Calculated properties

According to DFT-LDA, InAlO3 in R3m (remark: doubtful: it includes the strain energy of another functional's geometry) has a formation energy of -2.6 eV/atom. According to PW91, hexagonal MgCdAsCl in No. 187 has a formation energy of -0.7 eV/atom. At the r2SCAN meta-GGA level, trigonal MgZn₄CdO₆ in No. 156 (remark: doubtful: it includes the strain energy of another functional's geometry) shows a formation energy of -1.7 eV/atom. At the DFT (PBE) level, Fe3Ni5 in Pmm2 shows a formation energy of 0.0 eV/atom. According to DFT-LDA, MgZn3O4 in Cm (remark: doubtful: it includes the strain energy of another functional's geometry) has a formation energy of -2.0 eV/atom. According to PBE+D3, CsRbF2 in P4/mmm has a formation energy of -2.9 eV/atom. According to DFT (PBE), orthorhombic WTa₃Si₄ in No. 25 has a formation energy of -0.2 eV/atom. At the DFT (PBE) level, Ti2Ru2CN in I-4m2 (remark: doubtful: it includes the strain energy of another functional's geometry) shows a formation energy of -0.4 eV/atom. According to DFT-LDA, tetragonal Al₂O₂Se in No. 139 has a formation energy of -2.1 eV/atom. At the DFT (PBE) level, rhombohedral cesium dichloroiodide (CsICl₂) in No. 166 shows a formation energy of -1.4 eV/atom. In the lab, it shows a formation enthalpy of -511 kJ/mol (powder, reaction calorimetry with aqueous silver nitrate). At the MACE-MPA-0 (machine-learned potential) level, YNbO4 in P2/c (started as Pc) shows a formation energy of -3.3 eV/atom. At the optB88-vdW level, LaYO3 in P3m1 shows a formation energy of -3.8 eV/atom. At the DFT (PBE) level, cubic CoCu₂ in No. 225 (remark: doubtful: it includes the strain energy of another functional's geometry) shows a formation energy of 0.7 eV/atom. According to DFT (PBEsol), trigonal B₃AlN₂P₂ in No. 156 has a formation energy of -0.5 eV/atom. According to PET-OMAD-S (machine-learned potential), orthorhombic MoHfS₄ in No. 65 has a formation energy of -0.9 eV/atom. At the DFT (PBE) level, Pd3Mg3Al2 in Pmm2 shows a formation energy of -0.5 eV/atom. According to SCAN, MnFeCo3Ni3 in P-4m2 (remark: doubtful: it includes the strain energy of another functional's geometry) has a formation energy of -0.1 eV/atom. According to DFT (PBE), rhombohedral Mn₃SnN in No. 166 has a formation energy of -0.2 eV/atom. At the PET-MAD-S 1.6 (machine-learned potential) level, trigonal PbGe₂C in No. 156 (remark: doubtful: it includes the strain energy of another functional's geometry) shows a formation energy of 0.5 eV/atom. According to rev-vdW-DF2, hexagonal Ga₂SbCl in No. 187 has a formation energy of -0.3 eV/atom. According to MACE-MPA-0 (machine-learned potential), trigonal LuYbAl₂O₆ in No. 164 has a formation energy of -3.2 eV/atom. At the WC level, TiScO3 in R3c (remark: doubtful: it includes the strain energy of another functional's geometry) shows a formation energy of -3.3 eV/atom. At the PBE+D3 level, trigonal MgSnP₂ in No. 156 (remark: doubtful: it includes the strain energy of another functional's geometry) shows a formation energy of -0.6 eV/atom. At the DFT (PBE) level, orthorhombic W₂CrO₉ in No. 65 shows a formation energy of -1.8 eV/atom.